Simulation summary

K2AgTaS4 (Fddd)
functional: PBEsol
E_form: -1.13 eV/atom

HfTi3O8 (C2/m, no. 12), +3.6% biaxial strain in (001), no Poisson relaxation
functional: HSE06
calculated direct band gap: 3.178 eV

Cu2SnMoTe6 (R3, no. 146)
functional: PBE
average DOS within approximately ±0.2 eV of the Fermi level: 0.565 states/eV per atom

WAs2 (C2/m, no. 12)
functional: PBE
density ρ: 10.65 g cm⁻³
mean nearest-neighbour (NN) spacing: 2.569 Å
cell length a: 9.170 Å
lattice constant b: 3.354 Å
c-axis length: 7.751 Å
angle between the a and c axes of the conventional cell: 119.2 deg
measured: a = 9.079, b = 3.318, c = 7.692 Å (on the paper's own axes)

Li3SbO4 (I4/mmm, no. 139)
functional: SevenNet-0 (machine-learned potential)
C44: 76.09 GPa
VRH Poisson's ratio: 0.155
v_L (polycrystal): 6.170 km s⁻¹
polycrystalline shear wave velocity: 3.943 km s⁻¹
Debye temperature Θ_D from the average sound velocity: 606.3 K

beta-CsPbI3, lattice parameters set to CsSnI3 values
functional: PBEsol
hole conductivity effective mass (directional harmonic mean): 0.165 m_0

GaAlN2 (R3m), +3% biaxial strain in the (11-20) plane
functional: PBEsol
remark: without LO-TO splitting
highest phonon wavenumber at q = 0 (without LO–TO splitting): 654 cm^-1

Ti2AuCu (P4mm, no. 99)
functional: MACE-MPA-0 (machine-learned potential)
E_form: -0.30 eV/atom